Q: What does r2SCAN give for B₂MgO₆Ra₂ (R3̄m, #166)?
A: The formation enthalpy is -2.93 eV atom⁻¹.

Task: estimate the r2SCAN result for GePtSr (P2₁3, #198).
Answer: formation enthalpy -1.00 eV atom⁻¹

Task: estimate the r2SCAN result for Al₂Hf₆Pt (P6̄2m, #189).
Answer: ρ 12.15 g/cc, decomposition energy (negative if stable) -8 meV atom⁻¹, E_coh per atom 6.24 eV atom⁻¹ and density of states at the Fermi energy 0.70 per eV per atom

Task: estimate the r2SCAN result for Ge₃Nb₃Sc₂ (Amm2, #38).
Answer: bulk modulus B0 140 GPa

Q: What does Boltzmann equation in r2SCAN give for kesterite Ag2ZnGeS4 (I-4)?
A: The fraction of the phonon thermal conductivity carried by interband tunneling at 300 K (r2SCAN BTE) is 17.04 %, the κph anisotropy ratio (max/min, 300 K, r2SCAN-BTE) is 1.21, the κ_lat along the lowest-conductivity axis (T = 300 K, BTE, r²SCAN) is 0.63 W m-1 K-1, the average phonon linewidth-to-frequency ratio at 300 K from the Boltzmann transport equation with r2SCAN is 4.19 % and the average lattice thermal conductivity at 300 K from the Boltzmann transport equation with r2SCAN is 0.72 W m-1 K-1.

Task: estimate the r2SCAN result for NOTi₃ (R3c, #161).
Answer: modulus of rigidity 125 GPa and tensile modulus 318 GPa

Q: What does r2SCAN give for the (131) face of Rh₂SiZr (Cmcm, #63)?
A: The E_vac − EF is 4.15 eV.

Q: What does HSE06 give for BiGeTe₃ (R3̄, #148)?
A: The calculated band-gap energy is 0.89 eV.

Task: estimate the HSE06 result for HfSbTe (Immm, #71).
Answer: phonon mean-free-path at a normalised accumulated thermal conductivity of 0.5 at 300 K (Peierls–Boltzmann equation, HSE06) 41.3 nm and fractional four-phonon scattering rate Γ4/Γ_tot of heat-carrying phonons at 300 K from the HSE06 Boltzmann transport equation (BTE) 6.5 %

Task: estimate the r2SCAN result for boron subarsenide (AsB₆).
Answer: bulk modulus B0 191 GPa
Experiment gives AsB6 (R-3m) a bulk modulus of 150 GPa (powder, 300 K, synchrotron X-ray diffraction in a diamond anvil cell).

Q: What does r2SCAN give for Cd3Hf2O7 (Cmc21)?
A: The lattice contribution to the thermal conductivity at 300 K, maximized over direction (Boltzmann equation, r2SCAN functional) is 2.92 W m-1 K-1.

Q: What does an independent-particle absorption spectrum (r2SCAN, shifted to HSE06's gap) give for tetragonal CaO₃Ti perovskite (gap: HSE06, wavelength: 589, thickness: 500)?
A: The calculated absorption onset offset E_onset − Eg is 0.15 eV, the index of refraction n for 589 nm light is 2.32 and the birefringence at a wavelength of 589 nm is 0.002.
Experiment gives CaO3Ti (perovskite, Pnma) a size of the birefringence of 0.017 (at 589 nm). Experiment gives CaO3Ti (perovskite, optically isometric) a refractive index of 2.38 (at 589 nm, stabilised by a few per cent calcium aluminate in solid solution).

Q: What does AMSET without the carriers' screening of phonons (r2SCAN's bands fitted to HSE06's, with spin-orbit coupling) give for InPSZn (R3m, #160)?
A: The fraction of hole scattering due to polar phonons in the pure crystal at 600 K is 94 %, the best-to-worst-axis S²σ ratio at 600 K from AMSET, at the hole concentration that maximises the best-axis S²σ is 19.1, the doping-optimised p-type AMSET power factor along the most favourable axis at 600 K is 21.1 μW/(cm K²), the σ (p = 10¹⁹ cm⁻³, 600 K, AMSET) is 30 S/cm and the hole mobility at p = 10¹⁹ cm⁻³ and 600 K (AMSET) is 19 cm²/(V s).

Task: estimate the spin-polarised G0W0 from r2SCAN result for MgMnO₃ (R3̄, #148) (start: r²SCAN).
Answer: energy of the lowest unoccupied d state above the CBM (G0W0 from r2SCAN) 0.00 eV

Q: What does r2SCAN, from the optical spectrum give for Y4CI5 (C2/m)?
A: The plasma frequency of the conduction electrons is 1.66 eV.

Q: What does r2SCAN give for Cr₃InMg₂S₈ (R3̄m, #166)?
A: The volume is 19.7 Å3/atom.

Task: estimate the r2SCAN result for CuIn₂Sc (I4/mmm, #139).
Answer: formation enthalpy -0.38 eV atom⁻¹

Q: What does r2SCAN, harmonic give for α-BaZn2As2 (Pnma)?
A: The highest lattice vibrational frequency from the r2SCAN meta-GGA is 229 1/cm, the lowest r2SCAN frequency of phonon modes that double the primitive cell (negative if imaginary) is 33.1 1/cm and the edge wavenumber ratio ν_high/ν_low for the first gap in the r2SCAN lattice vibration spectrum (1 in the absence of a gap) is 1.

Q: What does HSE06 give for spinel Fe₂GeO₄ (temperature: 300, grain: 1)?
A: The fractional four-phonon scattering rate Γ4/Γ_tot of heat-carrying phonons at 300 K from the HSE06 Boltzmann transport equation (BTE) is 3.6 % and the phonon mean-free-path at a normalised accumulated thermal conductivity of 0.5 at 300 K (Peierls–Boltzmann equation, HSE06) is 40.1 nm.

Task: estimate the r2SCAN result for BCo₂Nb (Pnma, #62).
Answer: formation enthalpy -0.34 eV atom⁻¹

Task: estimate the r2SCAN result for Ga₂NiSc (Cmcm, #63).
Answer: resistivity ρ at 300 K 19.5 μΩ cm

Task: estimate the BSE on r2SCAN result for AsF₆Na (R3̄, #148).
Answer: X-ray linear dichroism (XLD) at the fluorine K edge 0.17 Mb and BSE core-exciton binding energy of the first F K-edge peak 4.8 eV

Task: estimate the r2SCANh result for CoCu₂O₅Si (C2/m, #12).
Answer: calculated lowest direct bandgap 2.46 eV, ρ 4.79 g/cc and decomposition energy (negative if stable) 33 meV atom⁻¹

Task: estimate the r2SCAN+rVV10 result for rock-salt LaSb (Fm3̄m, #225).
Answer: volume 34.8 Å3/atom
Experiment gives it a volume of 33.93 Å³/atom (diffraction).

Task: estimate the HSE06 result for LiIO3 (P63) (temperature: 300).
Answer: lattice thermal cond. κ_latt ∥ c (T = 300 K, HSE06, Boltzmann eq.) 1.81 W m-1 K-1
When LiIO3 (P63) is measured, the thermal conductivity is 0.65 W/(m K) (along c, 300 K).

Task: estimate the BSE on r2SCAN result for La₂O₅Sn (C2/c, #15).
Answer: X-ray linear dichroism (XLD) at the oxygen K edge 1.13 Mb and BSE core-exciton binding energy of the first O K-edge peak -1.1 eV

Task: estimate the r2SCAN result for Pr2Ni3Si5 (Ibam).
Answer: bulk modulus B0 133 GPa

Task: estimate the r2SCAN result for Al₄Ta₂Y (I4/mmm, #139).
Answer: modulus of rigidity 90 GPa and tensile modulus 219 GPa

Task: estimate the HSEsol result for CNNaS (Pnma, #62).
Answer: formation enthalpy -0.35 eV atom⁻¹
Measurements on CNNaS (Pnma) find a formation enthalpy of -175 kJ/mol (298 K).

Q: What does PBEsol+DMFT at 600 K give for Ag₃Mn₂O₄S₄Sr₄ (Ibam, #72)?
A: The relative change in ρ at one-tenth of the assumed scattering rate is 7 %, the electronic thermal conductivity κe in the paramagnetic state at 600 K from DMFT is 0.6 W m-1 K-1 and the S²σ (paramagnetic, DMFT, T = 600 K) is 0.0 μW/(cm K²).

Q: What does r2SCAN+rVV10 give for Sn5O6 (P21/c)?
A: The electron density-of-states effective mass is 1.17 mₑ, the density of states effective mass of holes mdh is 1.74 mₑ, the minimum energy separation to the next conduction band for states near the CBM is 0.06 eV, the lightest principal electron mass is 0.30 mₑ, the heaviest principal electron mass is 1.50 mₑ and the splitting between the spin-up and spin-down conduction band minima is 0.00 eV.

Task: estimate the r2SCAN result for B₂MoNb₂ (P4/mbm, #127).
Answer: lowest principal value of ρe-ph at 300 K from r2SCAN with any correction for spin-orbit interaction 14.04 μΩ cm